DFT results

NaCl-type AlAs(001), 5.2 Å film by PBEsol+SOC => vacuum work function 5.1 eV
cubic CoAl2O4 (cobalt aluminum oxide) [Fd-3m], neutral Al antisite on the Co site, 28-atom cell, from the pure elements by AM05 (remark: doubtful: it includes the strain energy of another functional's geometry) => formation energy -4.0 eV
rhombohedral Al2NP [R3m] by DFT-HSE06 => calculated minimum direct band gap 0.213 eV
monoclinic KEuAu2Al2 intermetallic [Cm] by DFT-PBE (remark: doubtful) => density of states within about 0.4 eV of the Fermi energy 0.924 states/eV per atom, near-EF spin polarization 56.76 %
FeSi-type RuSi(001) [P213], 9.3 Å film by DFT-r2SCAN => vacuum work function 4.6 eV
rhombohedral InGaP2 (indium gallium phosphide) [R-3m], substitutional Ge on the P site, 1 in 14 by SevenNet-l3i5 (machine-learned potential) => energy of substitution -1.1 eV
triclinic MgAl4 intermetallic [P-1], (010) surface plane, 18.8 Å film by DFT-PBE (remark: doubtful: it includes the strain energy of another functional's geometry) => surface energy σ 0.9 J/m²
CuAu-ordered GaAlAs2 [P-4m2] by DFT-PBEsol => cell volume per atom 23 Å3/atom
KBi2 [I41/amd] by r2SCAN+D3(BJ) => calculated band gap Eg 0.0 eV [experiment: KBi2 (Fd-3m): band gap 0 eV (a metal, no gap)]
tetragonal CuPt intermetallic [P4/mmm], (110) surface plane, 9.8 Å film by DFT-PBEsol (remark: doubtful) => density of states within about 0.2 eV of the Fermi energy 0.979 states/eV per atom
rhombohedral Ge4SnSiN8 [R3m] by vdW-DF-C09 => harmonic mean of the directional hole effective masses 0.714 mₑ
α-GaN(10-10), 11.0 Å film by PBE0@PBE => calculated minimum direct band gap 3.534 eV [experiment: bulk GaN (wurtzite, P63mc): band gap 3.4 eV (optical)]